Computed values

With SevenNet-l3i5+D3(BJ) (machine-learned potential), we obtain for Sr2ScTaO6 (C2/c) a volume of 13.2 Å³/atom. Calculations on Tl2Te5 (I4/m) with DFT (PBEsol) yield a shear modulus (Hill average) of 8.39 GPa, a Young's modulus (Hill average) of 21.99 GPa, an elastic constant C11 of 38.60 GPa, an elastic constant C12 of 6.03 GPa, an elastic constant C13 of 10.27 GPa and an elastic constant C33 of 44.41 GPa. With PW91, we obtain for a 2D sheet of WZrTiS6 a density of states within about 0.2 eV of the Fermi level of 0.616 states/eV per atom. Calculations on defect chalcopyrite zinc indium telluride (biaxially strained by -0.5% in the (001) plane) with HSE06@PBE yield a computed band gap of 1.63 eV. Experimentally, unstrained ZnIn2Te4 (I-4) has a band gap of 1.4 eV (roughly, a direct gap, at an unstated temperature, by optical absorption). With PET-OMAD-S+D3(BJ) (machine-learned potential), we obtain for ordered Al0.5Ga0.5N (R-3m) a bulk modulus of 270 GPa. With PET-OMAD-S (machine-learned potential), we obtain for ordered Sn0.1Si0.4Ge0.5 (I-4m2) an energy of formation of 0.04 eV/atom. Calculations on lead zirconate (P4mm) with HSE06 hybrid DFT yield a computed band gap of 3.22 eV. Calculations on tetragonal zirconia (-2% [110] uniaxial strain) with DFT (PBEsol) yield a lattice constant a of 3.561 Å, a lattice constant c of 5.197 Å, a density of 6.213 g/cm³, a mean distance to the nearest neighbour of 2.069 Å, a shortest distance from O to its first shell of neighbours of 2.069 Å and a longest distance from O to its first shell of neighbours of 2.069 Å. In the lab, unstrained ZrO2 (tetragonal, P42/nmc) shows a = 5.11 Å (face-centred fluorite-type cell) and a density of 6.1 g/cm³. Calculations on BaMn2B2O7 (P1) with r2SCAN meta-GGA yield a largest spin moment on one atom of 3.780 μB. Calculations on HfTaNbC3 (I4mm) with SevenNet-l3i5 (machine-learned potential) yield a shear modulus (Hill average) of 164.2 GPa, a Young's modulus (Hill average) of 411.7 GPa, an elastic constant C11 of 491.4 GPa, an elastic constant C12 of 235.1 GPa, an elastic constant C13 of 114.5 GPa and an elastic constant C33 of 599.9 GPa. Calculations on La2InAl2Sb (Imm2) (biaxially strained by -1% in the (001) plane) with DFT (PBEsol) yield a longest distance from Al to its first shell of neighbours of 2.634 Å and a strain normal to the (001) plane of 0.758 %. Calculations on Sr2ZrSnO6 (I4/m) (biaxially strained by -1.6% in the (100) plane) with HSE06@PBE yield a computed smallest direct gap of 6.236 eV. With PBE+U, we obtain for MnCu3Ni2O6 (P-3m1) a lattice constant a of 3.053 Å and a lattice constant c of 17.06 Å. Calculations on TiCo2Hg (Fm-3m) with DFT (PBE) yield a density of 10.93 g/cm³, a mean distance to the nearest neighbour of 2.624 Å, a lattice constant a of 6.060 Å and a mean distance from the Hg site to its 8 nearest neighbours of 2.624 Å. With DFT (PBEsol), we obtain for ZnTiH6 (Imma) a net moment of 0.05 μB/atom. Calculations on ordered Ag2Sb0.5As0.5 (P4mm) (+3% [100] uniaxial strain) with DFT (PBEsol) yield a density of states within about 0.2 eV of the Fermi level of 0.415 states/eV per atom. With LAK, we obtain for rock-salt TaC (Fm-3m) (+1.5% uniaxial strain along [111], other dimensions held) a density of states at the Fermi level of 0.303 states/eV per atom and a mean Fermi velocity of 10.30 10⁵ m/s. Calculations on ordered Mg0.5Zn0.5O (P3m1) with DFT (PBEsol) yield a mean electron mass of 0.25 m_e. With DFT (PBE), we obtain for ordered W0.5Mo0.5 (Cmmm) (-1.6% [001] uniaxial strain) (remark: without LO-TO splitting) a top optical phonon of 252 cm-1. With PBE+D3, we obtain for AgCuO (Cmme) (+3.6% uniaxial strain along [001]) a computed smallest direct gap of 0.189 eV. Calculations on hexagonal boron nitride (+2% [1-100] uniaxial strain) with rev-vdW-DF2 yield a computed smallest direct gap of 3.447 eV. As measured, BN (hexagonal (layered), P63/mmc) has a smallest direct gap of 6.42 eV (film, 300 K, photocurrent excitation spectroscopy). Calculations on Sc2InN3 (Immm) with RPBE yield a volume of 12.3 Å³/atom. With DFT (PBEsol), we obtain for HfMoN2 (P-3m1) a lattice constant a of 2.927 Å, a lattice constant c of 5.770 Å, a density of 11.73 g/cm³ and a mean distance to the nearest neighbour of 2.206 Å. With SevenNet-0+D3(BJ) (machine-learned potential), we obtain for γ-indium monoselenide (-2% [0001] uniaxial strain) a lowest optical phonon at the zone centre (negative if imaginary) of 16.89 cm⁻¹. Calculations on CoAgCu3 (Imm2) (-0.5% [010] uniaxial strain) with MACE-MPA-0 (machine-learned potential) yield a volume of 13.1 Å³/atom. Calculations on GeSi2N4 (Pm) (+1.5% [100] uniaxial strain) with HSE06@PBE yield a computed band gap of 5.19 eV. With optB86b-vdW, we obtain for Sc3FeC4 (Immm) a computed band gap of 0.00 eV. Experimentally, it has a band gap of 0 eV (a metal, no gap). Calculations on Li2BaSi4 (Ima2) with DFT (PBE) yield an energy of formation of -0.22 eV/atom. Calculations on SrHfMn2Ga10 (Pmmm) with DFT-LDA yield a longest distance from Mn to its first shell of neighbours of 2.460 Å. Calculations on ZrTiNb4N6 (C2) ((001) biaxial strain, ε_∥ = +1.6%, ε_⊥ = 0) with r2SCAN meta-GGA yield a mean distance to the nearest neighbour of 2.179 Å, a shortest distance from Nb to its first shell of neighbours of 2.152 Å and a longest distance from Nb to its first shell of neighbours of 2.338 Å. Calculations on V6PN2 (P312) with DFT-LDA yield a lattice constant a of 5.102 Å, a lattice constant c of 4.499 Å, a density of 5.971 g/cm³ and a mean distance to the nearest neighbour of 1.999 Å. With DFT (PBEsol), we obtain for Bi4AsO4I (C2/m) (+0.75% [100] uniaxial strain) a longest distance from O to its first shell of neighbours of 2.397 Å and a mean transverse strain of -0.167 %.